Simulation summary

According to PET-MAD-S 1.6 (machine-learned potential), Zn2PtAg [No. 123] has a min. optical phonon freq. at Γ (imag. as negative) of 71.67 cm⁻¹.
According to MS-B86bl, TaNi2Ga [Fm-3m] has a near-Fermi-level density of states (DOS, window half-width ≈ 0.2 eV) of 0.518 states/eV per atom and a ⟨v_F⟩ of 3.878 10⁵ m/s.
At the DFT (r2SCAN) level, La2CoRh2Ni [No. 12] shows a near-Fermi-level density of states (DOS, window half-width ≈ 0.4 eV) of 0.830 states/eV per atom, a VRH shear modulus G of 33.63 GPa, an isotropic Young's modulus in the Voigt–Reuss–Hill (VRH) scheme of 92.97 GPa, a highest zone-center phonon frequency of the computed cell of 233.3 cm⁻¹, an excess enthalpy over a mechanical mixture of R-3m La2Rh3Ni and R-3m La2Co3Ni of 38.92 meV per atom and a Poisson's ratio (Hill) of 0.382.
According to PET-OMat-S (machine-learned potential), GaAl2PAs2 [No. 71] has a volume per atom of 18.2 A^3/atom.
At the DFT (r2SCAN) level, Ba4SrAu2S4O4 [No. 71] shows a heat of formation of -1.75 eV/atom.
According to MACE-MPA-0+D3(BJ) (machine-learned potential), CdHgZn5Te7 [No. 160] has an elastic stiffness constant C44 of 14.01 GPa, a Poisson's ratio (Hill) of 0.345, a polycrystalline longitudinal sound velocity of 3.435 km s⁻¹, a polycrystalline shear wave velocity of 1.671 km s⁻¹ and a Debye temperature from elastic constants of 179.1 K.
At the DFT-PBEsol level, CrN (chromium mononitride) [No. 187] shows an elastic stiffness constant C13 of 172.6 GPa, an elastic stiffness constant C33 of 1013 GPa, an elastic stiffness constant C44 of 195.0 GPa, a Poisson's ratio (Hill) of 0.232, a polycrystalline longitudinal sound velocity of 10.22 km s⁻¹ and a polycrystalline shear wave velocity of 6.033 km s⁻¹. Measurements on CrN (Fm-3m) find a Poisson's ratio of 0.22 (film).
At the DFT-PBEsol level, TiCuAl4 [No. 38] shows a calculated energy gap of 0.00 eV.
According to hybrid DFT (HSE06), BaMg2Cu2 [No. 139] has a volume per atom of 24.5 A^3/atom.
At the hybrid DFT (HSE06) level, WInAl2 [I4/mmm] shows a near-Fermi-level density of states (DOS, window half-width ≈ 0.2 eV) of 0.623 states/eV per atom and a ⟨v_F⟩ of 3.047 10⁵ m/s.
According to hybrid DFT (HSE06), Au2ZnSnS3Se [No. 1] has a calculated E_g^dir of 2.258 eV and a hole effective mass m_h* harmonically averaged over directions of 0.739 m_e.
According to DFT-PBEsol, Na2HgSiSeTe3 [No. 8] has a Debye temperature from elastic constants of 133.6 K.
At the B3LYP level, Cu2O (copper(I) oxide) [No. 224] (+1.5% [110] uniaxial strain) shows a calculated energy gap of 2.50 eV. Experiment gives unstrained Cu2O (cuprite, Pn-3m) a band gap of 2.1 eV.
According to hybrid DFT (HSE06), MoN2 (molybdenum dinitride) [No. 194] (at a pressure of 2.5 GPa) has a calculated energy gap of 1.63 eV.
According to LAK, NaIn2SbTe2 [I-4m2] has a heat of formation of -0.60 eV/atom.
According to hybrid DFT (HSE06), CsAuS3 [C2/c] has a heat of formation of -0.55 eV/atom.
According to GFN1-xTB (tight binding), ordered Zr0.25Ti0.75S2 [No. 166] has a calculated E_g^dir of 0.257 eV.
At the DFT-PBEsol level, ordered In0.5Ga0.5As [No. 25] shows a volume per atom of 20.6 A^3/atom.
According to PET-OMat-S (machine-learned potential), BaCuAs [No. 187] has a heat of formation of -0.74 eV/atom.
At the rVV10 level, Mg2ZrCu4Ge [No. 123] shows a calculated energy gap of 0.00 eV.
According to r2SCAN+D3(BJ), GeAsSe [No. 52] has a volume per atom of 25.7 A^3/atom. Measurements on GeAsSe (Pnna) find a volume of 24.94 Å³/atom (diffraction).
At the rVV10 level, HfReSe2Te2 [P-6m2] shows a near-Fermi-level density of states (DOS, window half-width ≈ 0.2 eV) of 0.579 states/eV per atom.
According to vdW-DF2, Zn2Si [Fm-3m] has a bulk modulus of 43 GPa.
At the DFT-PBEsol level, GaAl6As7 [No. 160] shows a heat of formation of -0.42 eV/atom.
At the DFT (r2SCAN) level, In2SSe2 [No. 9] shows a mass per unit volume of 4.773 g/cm^3, a mean nearest-neighbor separation of 2.495 Å, an a-axis lattice constant of 12.27 Å, a cell parameter along the b axis of 7.079 Å, a unit-cell edge length c of 7.872 Å and a lattice angle β of the conventional cell of 121.3 °.
According to MACE-MPA-0+D3(BJ) (machine-learned potential), ordered YSc0.5In0.5N2 [No. 47] has a heat of formation of -1.38 eV/atom.
At the DFT-PBEsol level, MAX-phase Mo2GaC (-2% [1-100] uniaxial strain) shows a volume per atom of 12.9 A^3/atom.
According to DFT (r2SCAN), NaYRuH6 [No. 216] (under biaxial strain of -2.4% in the (111) plane) has a calculated E_g^dir of 2.993 eV.
According to PET-MAD-S 1.6 (machine-learned potential), ordered Hf0.5Ti0.5Al2 [No. 216] has a polycrystalline longitudinal sound velocity of 6.496 km s⁻¹, a polycrystalline shear wave velocity of 4.121 km s⁻¹ and a Debye temperature from elastic constants of 531.0 K.
According to DFT-PBEsol, Cu2SiS2Se [Imm2] has a bulk modulus of 87 GPa.
At the DFT (LDA) level, ordered Zr3ZnAl0.5In1.5 [No. 107] (cell parameters taken from Ti6Zn2AlIn3) shows a near-Fermi-level density of states (DOS, window half-width ≈ 0.4 eV) of 0.607 states/eV per atom.
According to DFT (LDA), WCu2Ni [No. 139] has a heat of formation of 0.31 eV/atom.